Computed values

- Nb [Im-3m]: GFN1-xTB (tight binding) shear modulus (Hill average) 36.04 GPa, Young's modulus (Hill average) 96.43 GPa, elastic constant C11 140.9 GPa, elastic constant C12 78.17 GPa, elastic constant C44 39.55 GPa; vs observed: shear modulus 38.2 GPa (0 K), Young's modulus 103 GPa (wire), C11 245 GPa (bcc), C12 135 GPa (single crystal, 300 K), C44 28 GPa (bcc, single crystal, ultrasonic)
- La$_2$ScAlO$_6$ [No. 87], (001)-plane biaxial strain: +1%: PBE (remark: doubtful) hole mass (harmonic mean over directions) 1.026 m_e
- diamond (C): AM05 (remark: without LO-TO splitting) highest zone-center phonon 1312 cm⁻¹; vs observed: highest zone-centre phonon 1332 cm⁻¹ (diamond, single crystal, T2g, Raman)
- AlBN$_2$ [No. 156]: PET-OMAD-S (machine-learned potential) (remark: doubtful: it includes the strain energy of another functional's geometry) formation energy -0.69 eV per atom
- Ge$_3$Si$_2$C$_7$ [No. 8], +2.4% (100) biaxial strain, out-of-plane dimension fixed: GFN1-xTB (tight binding) density of states within about 0.4 eV of the Fermi level 0.194 states/eV per atom
- GaAlCO [No. 156]: PBEsol (remark: without LO-TO splitting) highest zone-center phonon 659 cm⁻¹
- 2H-CuAlO2 [P63/mmc]: LDA volume 9.6 Å³ per atom; vs observed: volume 9.99 Å³/atom (diffraction)
- LaBiAl$_2$O$_6$ [No. 132], (001)-plane biaxial strain: -3%: r²SCAN+D3(BJ) theoretical smallest direct gap 3.387 eV